Compound; Space group; Case; Theory; Remark; Result; experiment
BiMoN3; Cmcm; -; PBEsol; -; "polycrystalline shear modulus in the Voigt-Reuss-Hill approximation 26.50 GPa; aggregate Young's modulus Y (VRH) 73.44 GPa; VRH Poisson's ratio 0.386; vL (polycrystal) 4.181 km s⁻¹; S-wave velocity of the polycrystalline material 1.805 km s⁻¹; θD^el 250.9 K"; -
SnZr3SSe7; P3m1; -; rVV10; doubtful: two programs disagree under rVV10; directionally averaged hole effective mass (harmonic mean) 0.534 m_0; -
ordered CdS₀.₃₇₅Se₀.₆₂₅; R3m; -; r2SCAN; -; calculated bandgap 1.07 eV; -
Si₃Ge₂Sn; I-4m2; pressurized to 1 GPa; PBEsol; -; "lowest zone-center optical phonon frequency (negative if imaginary) 60.07 1/cm; orientation-averaged phonon thermal conductivity at 300 K 22.36 W/mK; lattice thermal conductivity κ⊥ (normal to c) at 300 K 26.21 W/mK; κl,avg (300 K, no isotope scattering) 24.57 W/mK"; -
Ga5N2As3; R3m; at 6 GPa; r2SCAN+D3(BJ)-ATM; -; V/N 16.8 Å^3/atom; -
Ba₂ZnH₆; P-3m1; -; PBEsol; -; "lowest zone-center optical phonon frequency (negative if imaginary) 99.88 1/cm; one-third of the trace of the high-frequency dielectric tensor 6.273; static refractive index n(0) averaged over directions 2.505; optical birefringence (extraordinary minus ordinary) -0.083"; -
TiV₂Ga₃; Cmmm; -; HSE06; -; V/N 14.3 Å^3/atom; -
L12 Ni3Sn; Pm-3m; -; HSE06; -; calculated bandgap 0.00 eV; Ni3Sn (P63/mmc): band gap 0 eV (metallic, no gap)